First-principles data

compound; symmetry; experiment; method; remark; result
NiCl2F2; P4/mbm; -; r²SCAN+U+rVV10; -; calculated smallest direct gap 2.46 eV
Nd2Rb3SmTe6; C2/m; -; HSE06; 4f levels left out; "calculated smallest direct gap 2.48 eV; calculated E_g (with SOC) 1.61 eV; calculated direct band gap with SOC 2.36 eV"
BaFe2O8P2; P3121; BaFe2O8P2 (R-3): optical gap 1.5 eV (optical spectroscopy); HSE06; -; calculated smallest direct gap 3.61 eV
Na4GaBr5; C2/m; -; HSE06; -; "calculated smallest direct gap 4.46 eV; calculated E_g (with SOC) 4.24 eV"
PbCPH6Cl3; Pm; -; HSE06; -; "calculated smallest direct gap 3.10 eV; calculated E_g (with SOC) 1.96 eV; calculated direct band gap with SOC 1.99 eV"
NaNpO5Ti; C2/c; -; HSE06; -; calculated smallest direct gap 2.87 eV
Eu2GeB2O8; Pbcn; -; r2SCAN; -; calculated smallest direct gap 0.30 eV
Cl8Ge2MgSn; P-1; -; r²SCAN+rVV10; -; "calculated smallest direct gap 3.25 eV; calculated E_g (with SOC) 3.00 eV"
TlAgSe; Pnma; -; HSE06; -; "calculated smallest direct gap 1.23 eV; calculated E_g (with SOC) 1.00 eV; calculated direct band gap with SOC 1.09 eV"
La3AcO4Cl4; Pmm2; -; HSE06; -; "calculated smallest direct gap 5.73 eV; calculated E_g (with SOC) 5.66 eV; calculated direct band gap with SOC 5.66 eV"
BrIK2; R-3m; -; r²SCAN+rVV10; -; "calculated smallest direct gap 4.41 eV; calculated E_g (with SOC) 4.11 eV"
CaI2·2H2O; C2/m; -; HSE06; -; "calculated smallest direct gap 5.20 eV; calculated E_g (with SOC) 4.94 eV; calculated direct band gap with SOC 4.94 eV"